DFT results

Compound  Space group  System  Method  Remark  Result  expt.
Nb2WReSe8  Pmm2, #25  -  LDA+SOC  -  N(E) within ~0.4 eV of EF 0.510 states/eV per atom; max. atomic spin moment ms 0.000 Bohr magnetons  -
Al2Ga2SSe5  Cm, #8  -  MS1  doubtful  harmonic average of the effective mass of holes over crystal directions 0.473 m₀  -
USSe  Pnma, #62  +1.5% uniaxial strain along [100], other dimensions held  DFT (PBEsol)  -  total magnetic moment per atom 0.66 μB/atom  unstrained USSe (Pnma): saturation moment per atom 0.5 μB (magnetisation)
Ag3HgSe2  R32, #155  -  r2SCAN-L  -  N(E) within ~0.2 eV of EF 0.184 states/eV per atom  -
CoPt6Sn  P4/mmm, #123  -1% biaxial strain in the (001) plane  N12  -  N(E) within ~0.2 eV of EF 1.115 states/eV per atom; spin polarization near the Fermi level -30.94 %; max. atomic spin moment ms 1.983 Bohr magnetons; strain energy 2.207 meV per atom; direction-averaged in-plane stress σip (positive for tension) -2.417 GPa  -
rock-salt ZrN  Fm-3m  -  DFT (PBEsol)  -  average volume per atom 11.8 Å^3/atom  volume 11.99 Å³/atom (diffraction)
Heusler FeCo2Ge  Fm-3m, #225  -  DFT (LDA)  -  E_form -0.17 eV atom⁻¹  formation enthalpy -0.1202 eV/atom (powder, 298 K, high-temperature direct synthesis calorimetry)
TiSnPtS6  P3m1, #156  +0.8% biaxial strain in the (0001) plane  rev-vdW-DF2  -  average volume per atom 20.6 Å^3/atom  -
MgNbFe2  Fm-3m, #225  -  PET-OMat-S (machine-learned potential)  -  average volume per atom 13.7 Å^3/atom  -
In3GaTe2Se2  R3m, #160  +2.4% biaxial strain in the (0001) plane  HSE06+D3  -  average volume per atom 32.8 Å^3/atom  -
Cs2TlAlCl6  P4/mmm, #123  -  PET-OMAD-S (machine-learned potential)  -  elastic stiffness c44 4.43 GPa; Poisson's ratio from the Hill-averaged bulk and shear moduli 0.303; polycrystalline longitudinal sound velocity 2.865 km/s; polycrystalline transverse sound velocity 1.524 km/s; Debye characteristic temperature from elastic data 162.1 K  -
Na2ZrSeO6  R-3, #148  -  MACE-MPA-0 (machine-learned potential)  -  polycrystalline shear modulus in the Voigt-Reuss-Hill approximation 64.45 GPa; Young's modulus (Voigt–Reuss–Hill average) 166.8 GPa; elastic stiffness c11 242.0 GPa; elastic stiffness c12 87.47 GPa; elastic stiffness c13 84.27 GPa; elastic stiffness c33 219.9 GPa  -